{"compound": "Li3NbO4", "space_group": "I4/mmm", "experimental value": "Li3NbO4 (C2/m): volume = 9.39 Å³/atom (20 K, diffraction)", "method": "B3PW91", "volume [Å³/atom]": 9}
{"compound": "SrCaSSe", "space_group": "R3m", "method": "PBEsol", "volume [Å³/atom]": 26}
{"compound": "delta-WN", "space_group": "P-6m2", "system": "+1% (10-10) biaxial strain", "experimental value": "unstrained WN (P-6m2): volume = 10.23 Å³/atom (diffraction)", "method": "PBEsol", "volume [Å³/atom]": 10}
{"compound": "Ca3AuAl3Si2", "space_group": "P-62m", "method": "PBEsol", "lowest zone-centre optic mode frequency (negative when imaginary) [cm^-1]": 102.7}